r2SCAN+rVV10 gives Ga2 Se1 Te2 (Imm2, orthorhombic) a modulus of rigidity of 19.7 GPa, a Young's modulus of elasticity of 48.8 GPa, a Poisson's ratio of 0.24, a density of 5.36 g/cm^3, an inverse volume compressibility of 29.7 GPa and an A_U of 1.3. Experimentally, Ga2 Se1 Te2 (defect zincblende, aperiodic 2D vacancy structures, F-43m) has a bulk modulus of 38 GPa (powder, 300 K, high-pressure X-ray diffraction in diamond anvil cell).
r2SCAN predicts that Sc2RuAu (P4/mmm) has a modulus of rigidity of 49.3 GPa, a Young's modulus of elasticity of 131 GPa, a Poisson's ratio of 0.33, a density of 9.06 g/cm^3, an inverse volume compressibility of 131 GPa and an A_U of 0.33.
r2SCAN gives O1 Sc2 Sn1 (Pnma, orthorhombic) a modulus of rigidity of 38.0 GPa, a Young's modulus of elasticity of 98.4 GPa, a Poisson's ratio of 0.29, a density of 4.79 g/cm^3, an inverse volume compressibility of 79.5 GPa and an A_U of 0.22.
r2SCAN+rVV10 predicts that Br6 Ta1 Te2 (P1̄, triclinic) has a modulus of rigidity of 6.6 GPa, a Young's modulus of elasticity of 17.1 GPa, a Poisson's ratio of 0.29, a density of 5.19 g/cm^3, an inverse volume compressibility of 13.1 GPa and an A_U of 1.6.
r2SCAN predicts that Ir2 Ta1 Zn1 (I4/mmm, tetragonal) has a modulus of rigidity of 113 GPa, a Young's modulus of elasticity of 298 GPa, a Poisson's ratio of 0.32, a density of 17.7 g/cm^3, an inverse volume compressibility of 273 GPa and an A_U of 0.72.
r2SCAN+rVV10 gives ordered GeSe₀.₅S₀.₅ (R3m, rhombohedral) a modulus of rigidity of 12.7 GPa, a Young's modulus of elasticity of 32.1 GPa, a Poisson's ratio of 0.27, a density of 4.27 g/cm^3, an inverse volume compressibility of 13.7 GPa and an A_U of 5.9.
r2SCAN gives Ag4Cu6F19 (I23) a modulus of rigidity of 14.8 GPa, a Young's modulus of elasticity of 40.8 GPa, a Poisson's ratio of 0.38, a density of 5.12 g/cm^3, an inverse volume compressibility of 55.5 GPa and an A_U of 1.9.
r2SCAN gives Ag3 Ba2 Mg1 Sn4 (P4̄m2, tetragonal) a modulus of rigidity of 22.7 GPa, a Young's modulus of elasticity of 59.2 GPa, a Poisson's ratio of 0.31, a density of 6.67 g/cm^3, an inverse volume compressibility of 51.0 GPa and an A_U of 0.38.
r2SCAN gives Ge4 Ni4 Sc2 Zr1 (Immm, orthorhombic) a modulus of rigidity of 90.2 GPa, a Young's modulus of elasticity of 225 GPa, a Poisson's ratio of 0.25, a density of 7.16 g/cm^3, an inverse volume compressibility of 148 GPa and an A_U of 0.05.
r2SCAN gives Nb1 P2 S8 (P4̄n2, tetragonal) a modulus of rigidity of 7.4 GPa, a Young's modulus of elasticity of 19.1 GPa, a Poisson's ratio of 0.29, a density of 2.44 g/cm^3, an inverse volume compressibility of 11.0 GPa and an A_U of 4.0.
r2SCAN gives Ni3 S1 Se3 V1 (R3m, rhombohedral) a modulus of rigidity of 23.2 GPa, a Young's modulus of elasticity of 59.6 GPa, a Poisson's ratio of 0.28, a density of 5.28 g/cm^3, an inverse volume compressibility of 45.8 GPa and an A_U of 0.49.
r2SCAN predicts that Ir1 Sr1 Zn2 (Cmcm, orthorhombic) has a modulus of rigidity of 22.2 GPa, a Young's modulus of elasticity of 58.5 GPa, a Poisson's ratio of 0.32, a density of 7.98 g/cm^3, an inverse volume compressibility of 52.0 GPa and an A_U of 1.3.
r2SCAN+U+rVV10 gives Cl6 Mn1 Rb2 (Fm3̄m, cubic) a modulus of rigidity of 10.8 GPa, a Young's modulus of elasticity of 27.3 GPa, a Poisson's ratio of 0.26, a density of 3.14 g/cm^3, an inverse volume compressibility of 19.3 GPa and an A_U of 0.46.
r2SCAN gives V1 Zn3 (P4/mmm, tetragonal) a modulus of rigidity of 70.0 GPa, a Young's modulus of elasticity of 172 GPa, a Poisson's ratio of 0.23, a density of 7.38 g/cm^3, an inverse volume compressibility of 103 GPa and an A_U of 0.82.
r2SCAN predicts that Ru1 Sc1 Sn1 (I4/mmm, tetragonal) has a modulus of rigidity of 44.8 GPa, a Young's modulus of elasticity of 116 GPa, a Poisson's ratio of 0.29, a density of 7.20 g/cm^3, an inverse volume compressibility of 92.7 GPa and an A_U of 2.2.
r2SCAN gives In1 Ir2 Zr1 (I4/mmm, tetragonal) a modulus of rigidity of 96.7 GPa, a Young's modulus of elasticity of 252 GPa, a Poisson's ratio of 0.30, a density of 14.3 g/cm^3, an inverse volume compressibility of 211 GPa and an A_U of 0.33.
r2SCAN gives Al1 Ca2 Zn7 (P4̄m2, tetragonal) a modulus of rigidity of 24.1 GPa, a Young's modulus of elasticity of 64.1 GPa, a Poisson's ratio of 0.33, a density of 5.03 g/cm^3, an inverse volume compressibility of 62.7 GPa and an A_U of 1.2.
r2SCAN gives Al4 Au1 Pt3 Y2 (P4̄m2, tetragonal) a modulus of rigidity of 30.2 GPa, a Young's modulus of elasticity of 84.2 GPa, a Poisson's ratio of 0.39, a density of 9.53 g/cm^3, an inverse volume compressibility of 130 GPa and an A_U of 0.47.
r2SCAN gives Ag3 Mg2 Zn4 (C2/m, monoclinic) a modulus of rigidity of 21.7 GPa, a Young's modulus of elasticity of 59.9 GPa, a Poisson's ratio of 0.38, a density of 7.25 g/cm^3, an inverse volume compressibility of 81.3 GPa and an A_U of 15.
r2SCAN+rVV10 predicts that Sc1 Se3 Y1 (C2, monoclinic) has a modulus of rigidity of 34.1 GPa, a Young's modulus of elasticity of 83.5 GPa, a Poisson's ratio of 0.23, a density of 4.76 g/cm^3, an inverse volume compressibility of 50.7 GPa and an A_U of 0.12.
r2SCAN predicts that LaMg2As2 (P-3m1) has a modulus of rigidity of 41.5 GPa, a Young's modulus of elasticity of 103 GPa, a Poisson's ratio of 0.24, a density of 4.65 g/cm^3, an inverse volume compressibility of 65.8 GPa and an A_U of 0.32.
r2SCAN predicts that MnRh4Zn2Ge (P4/mmm) has a modulus of rigidity of 85.8 GPa, a Young's modulus of elasticity of 225 GPa, a Poisson's ratio of 0.31, a density of 10.3 g/cm^3, an inverse volume compressibility of 197 GPa and an A_U of 0.31.
r2SCAN gives Ir2 Ti5 V1 (P4̄m2, tetragonal) a modulus of rigidity of 51.5 GPa, a Young's modulus of elasticity of 141 GPa, a Poisson's ratio of 0.37, a density of 9.17 g/cm^3, an inverse volume compressibility of 183 GPa and an A_U of 0.63.
r2SCAN gives Au4 Pd2 Ti1 (C2/m, monoclinic) a modulus of rigidity of 49.8 GPa, a Young's modulus of elasticity of 136 GPa, a Poisson's ratio of 0.37, a density of 15.2 g/cm^3, an inverse volume compressibility of 168 GPa and an A_U of 0.87.